* gamma-indium monoselenide (R3m), -3% biaxial strain in the (0001) plane: r2SCAN+D4 calculated energy band gap 1.4 eV [measured: unstrained InSe (R3m): band gap = 1.35 eV (at an unstated temperature, from exciton peaks in transmission)]
* PdAuSn (I4mm), on the lattice of AgAuSn: HISS calculated energy band gap 0.0 eV
* S$_{3}$Se$_{3}$Sn$_{2}$Ti (P3m1), at 2 GPa: HSE06+D3(BJ) calculated energy band gap 0.7 eV
* GePt$_{2}$SiTi$_{2}$ (P$\bar{4}$m2), -1.2% biaxial strain in the (001) plane: hybrid DFT (HSE06) calculated energy band gap 1.6 eV